{"formula": "HgAl2Te4", "sg": "I-4", "xc": "HSE06@PBE", "computed lowest direct bandgap [eV]": 1.926}
{"formula": "silver aluminum selenide", "sg": "#156", "case": "+1% axial strain in the [1-100] direction", "xc": "HSE06", "computed lowest direct bandgap [eV]": 2.001, "ΔE vs. the undeformed cell [meV/atom]": 0.257, "uniaxial stress (tension positive) [GPa]": 0.728, "experimental value": "unstrained AgAlSe2 (I-42d): band gap = 2.55 eV"}
{"formula": "monoclinic indium monoselenide", "case": "+2.25% [010]/[100] shear strain", "xc": "TASK", "computed lowest direct bandgap [eV]": 2.107, "experimental value": "unstrained InSe (hexagonal layered): smallest direct gap = 1.4 eV"}
{"formula": "thallium(I) orthoborate", "sg": "#176", "xc": "r2SCAN+D3(BJ)-ATM", "computed lowest direct bandgap [eV]": 1.790}
{"formula": "CdHg2STe2", "sg": "#156", "xc": "HSE06", "computed lowest direct bandgap [eV]": 0.158}
{"formula": "K2SrSiO4", "sg": "#121", "xc": "GW (G₀W₀@r2SCAN)", "computed lowest direct bandgap [eV]": 5.926}
{"formula": "rocksalt radium selenide", "sg": "#225", "xc": "r²SCAN", "computed lowest direct bandgap [eV]": 2.691}
{"formula": "Pt2Se2ClF3", "sg": "#1", "xc": "DD-r2SCANH", "computed lowest direct bandgap [eV]": 2.812}
{"formula": "MgCd2SeSTe", "sg": "#8", "case": "(001)-plane biaxial strain: +2%", "xc": "RS-DDH", "computed lowest direct bandgap [eV]": 2.166}
{"formula": "cobalt(III) bromide", "sg": "#12", "case": "at the lattice parameters of IrBr3", "xc": "SOGGA11-X", "computed lowest direct bandgap [eV]": 4.500}
{"formula": "ordered BeS0.5Se0.5", "sg": "#115", "case": "(100)-plane biaxial strain: -1%", "xc": "HSE06", "computed lowest direct bandgap [eV]": 3.532}
{"formula": "ordered Mg0.4Zn0.6S0.6Te0.4", "sg": "#160", "case": "-1% axial strain in the [1-100] direction", "xc": "HLE17", "computed lowest direct bandgap [eV]": 1.399}
{"formula": "BaHSCl", "sg": "#186", "xc": "HSE06", "computed lowest direct bandgap [eV]": 4.891}
{"formula": "Y2Si2O7", "sg": "C2/m", "case": "on the lattice of Sc2Si2O7", "xc": "DD-r2SCANH", "computed lowest direct bandgap [eV]": 8.687}
{"formula": "Sb2Se2Te", "sg": "#166", "case": "-2% axial strain in the [11-20] direction", "xc": "HSE06+D3(BJ)", "computed lowest direct bandgap [eV]": 0.482, "ΔE vs. the undeformed cell [meV/atom]": 2.483, "uniaxial stress (tension positive) [GPa]": -1.447}
{"formula": "KRbAg2O4", "sg": "Amm2", "case": "at 2.5 GPa", "xc": "r2SCAN0", "computed lowest direct bandgap [eV]": 3.943}
{"formula": "BaHfP2O8", "sg": "#164", "case": "+1.5% biaxial strain in (0001), no Poisson relaxation", "xc": "AM05", "computed lowest direct bandgap [eV]": 4.445}
{"formula": "Cd3ZnS3Te", "sg": "P3m1", "case": "+3% biaxial strain in the (0001) plane, other dimensions held", "xc": "HSE06", "computed lowest direct bandgap [eV]": 0.678}
{"formula": "cesium hexachloroantimonate", "sg": "#148", "xc": "r2SCAN+D3(BJ)-ATM", "computed lowest direct bandgap [eV]": 2.604}
{"formula": "LiCaN", "sg": "#131", "xc": "GW (G₀W₀@r2SCAN)", "computed lowest direct bandgap [eV]": 2.388}
{"formula": "Cs2BaCd2Se4", "sg": "#12", "case": "+3.6% axial strain in the [100] direction", "xc": "HSE06", "computed lowest direct bandgap [eV]": 2.361}
{"formula": "Ga3GeCN3", "sg": "#6", "xc": "HSE06", "computed lowest direct bandgap [eV]": 3.239}
{"formula": "YGa3N4", "sg": "Pmm2", "xc": "PBEsol", "computed lowest direct bandgap [eV]": 1.711}
{"formula": "ordered ZnS0.25Se0.75", "sg": "#156", "xc": "GW (G₀W₀@HSE06)", "computed lowest direct bandgap [eV]": 3.046}
{"formula": "InGa2P3", "sg": "#119", "case": "+2.4% biaxial strain in (001), no Poisson relaxation", "xc": "HSE06", "computed lowest direct bandgap [eV]": 1.730, "ΔE vs. the undeformed cell [meV/atom]": 13.36, "mean in-plane stress σ∥ (positive = tensile) [GPa]": 4.041}
{"formula": "chalcopyrite zinc silicon phosphide", "case": "(001)-plane biaxial strain: +1.5%", "xc": "LAK", "computed lowest direct bandgap [eV]": 1.767, "experimental value": "unstrained ZnSiP2 (I-42d): smallest direct gap = 2.96 eV (300 K, electroreflectance)"}
{"formula": "alpha-tellurium dioxide", "sg": "#92", "xc": "HSE06", "computed lowest direct bandgap [eV]": 4.218, "experimental value": "smallest direct gap = 3.79 eV (alpha-TeO2 (paratellurite), powder, diffuse reflectance spectroscopy)"}
{"formula": "K2ThCu2S4", "sg": "#12", "case": "(100)-plane biaxial strain: +1%", "xc": "CAM-B3LYP+SOC", "computed lowest direct bandgap [eV]": 4.898, "experimental value": "unstrained K2ThCu2S4 (C2/m): band gap = 2.17 eV (optical measurement)"}
{"formula": "ordered In0.25Ga0.5Al0.25Sb", "sg": "#111", "case": "+2% biaxial strain in (001), no Poisson relaxation", "xc": "GW (G₀W₀@r2SCAN)", "computed lowest direct bandgap [eV]": 0.513}
{"formula": "BaLaS2F", "sg": "P4/nmm", "case": "+1% biaxial strain in the (100) plane, other dimensions held", "xc": "revPBE0", "computed lowest direct bandgap [eV]": 2.218, "ΔE vs. the undeformed cell [meV/atom]": 1.924, "mean in-plane stress σ∥ (positive = tensile) [GPa]": 1.135}
{"formula": "Hf2GeTiO8", "sg": "#35", "case": "at the lattice parameters of Hf2ZrTiO8", "xc": "PBEsol+U", "computed lowest direct bandgap [eV]": 1.935}
{"formula": "cadmium telluride", "case": "+4.5% axial strain in the [110] direction", "xc": "RS-DDH", "computed lowest direct bandgap [eV]": 1.322, "experimental value": "unstrained CdTe (F-43m): band gap = 1.5 eV (bulk)"}